Computed values

cubic perovskite SrNbO₃; GGA-PBEsol; atomic volume 12.9 Å3/atom [experiment: SrNbO3 (Pnma): volume = 13.07 Å³/atom (diffraction)]
wolframite-type ScTaO₄; GGA-PBE; atomic volume 12.0 Å3/atom